DFT results

MnPd2Pt (P4/mmm) was studied in r2SCAN+SOC, where its magnetic moment per atom equals 1.18 Bohr magnetons per atom.

Within HSE12s, Sr2Ag3In (Cm) is found to have a cell volume per atom of 27.8 A^3/atom.

rhombohedral perovskite LaCuO3 (biaxially strained by -1.5% in the (10-10) plane, cell otherwise fixed) was studied in r²SCAN (remark: without LO-TO splitting), where its highest-frequency Γ mode without LO–TO splitting equals 633 1/cm.

Sn2AsTe (R-3m) was studied in optB86b-vdW, where its calculated band gap equals 0.00 eV.

B4 MgSe (-1% (0001) biaxial strain) was studied in GW (G0W0 from r2SCAN), where its calculated band gap equals 4.57 eV. In the lab, unstrained MgSe (zinc blende, F-43m) shows a band gap of 4.05 eV (300 K).

SnSi4Ge2C (Cm) (-1.5% (001) biaxial strain) was studied in r²SCAN, where its first-shell Sn bond distance (max.) equals 2.623 Å and its strain component in the direction normal to (001) equals 1.405 %.

Within r²SCAN, LuScSi2O7 (C2) is found to have a shear sound speed (polycrystalline) of 3.846 km/s and a Debye temperature (elastic) of 558.7 K.

Sc2Ni3Pt (R-3m) was studied in HSE06, where its second-order elastic constant C33 equals 254.6 GPa, its second-order elastic constant C44 equals 61.44 GPa, its VRH Poisson's ratio equals 0.324, its polycrystalline longitudinal sound velocity equals 5.305 km/s, its shear sound speed (polycrystalline) equals 2.706 km/s and its Debye temperature (elastic) equals 371.0 K.

Within SCAN, CoTeI (Pmmn) (uniaxially strained by +2.4% along [100], zero transverse strain) is found to have a density of electronic states g(E) within roughly 0.2 eV on either side of the Fermi level of 0.303 states/eV per atom.

Rb2TeBr3Cl3 (Cm) was studied in SevenNet-l3i5 (machine-learned potential), where its cell volume per atom equals 36.0 A^3/atom.

Sn7S2Se2Te3 (R-3m) was studied in PET-OMat-S (machine-learned potential) (remark: without LO-TO splitting), where its highest-frequency Γ mode without LO–TO splitting equals 200 1/cm.

Heusler NbCo2Al (Fm-3m) (+1.6% (001) biaxial strain) was studied in r²SCAN, where its cell volume per atom equals 13.3 A^3/atom.

Within r²SCAN, Au3AgZn4 (R-3m) (pressurized to 20 GPa) is found to have a volume change of -10.89 %.

Sr2ZnSi (Amm2) was studied in PET-OMAD-S (machine-learned potential), where its lowest ω_opt(Γ) (< 0 if imaginary) equals 96.15 1/cm.

Within M05, spinel MgIn2O4 is found to have a calculated min. direct gap of 4.609 eV.

Within MACE-MPA-0 (machine-learned potential), Sr2Pd (I4/mmm) is found to have a Voigt–Reuss–Hill shear modulus of 10.07 GPa, an isotropic Young's modulus in the Voigt–Reuss–Hill (VRH) scheme of 26.04 GPa, a second-order elastic constant C11 of 53.53 GPa, a second-order elastic constant C12 of 10.11 GPa, a second-order elastic constant C13 of 8.51 GPa and a second-order elastic constant C33 of 32.87 GPa.

Within rMS-RPBEl, Gd3ScO (Pm-3m) (biaxially strained by +2.4% in the (001) plane, cell otherwise fixed) (remark: not the ground state) is found to have a magnetic moment per atom of 4.48 Bohr magnetons per atom.

Ca2MgTe3 (P-3m1) was studied in LDA, where its cell volume per atom equals 28.3 A^3/atom.

ScAl3N4 (P3m1) (+1% biaxial strain in the (0001) plane, other dimensions held) was studied in r²SCAN, where its ΔE vs. the undeformed cell equals 2.985 meV/atom and its mean in-plane stress σ_∥ (positive = tensile) equals 4.381 GPa.

Within PET-OMat-S (machine-learned potential), MgZrRuAg (P4mm) is found to have a lowest ω_opt(Γ) (< 0 if imaginary) of 94.05 1/cm.

Within GW (G0W0 from PBE), Mg3NSb (Pm-3m) (at 4 GPa) is found to have a calculated band gap of 1.40 eV. In experiments on Mg3NSb (Pm-3m), the smallest direct gap is 1.3 eV (film, 295 K, optical absorption onset).

Within r²SCAN, ThTlInF6 (P-6) (+1.5% biaxial strain in the (0001) plane) is found to have a strain component in the direction normal to (0001) of -0.760 %.

Within PBEsol, Mg7Zn (Fm-3m) is found to have a calculated band gap of 0.00 eV.

CN (Pnnm) (-0.5% uniaxial deformation along [010]) was studied in MACE-MPA-0+D3(BJ) (machine-learned potential), where its lowest ω_opt(Γ) (< 0 if imaginary) equals 283.8 1/cm.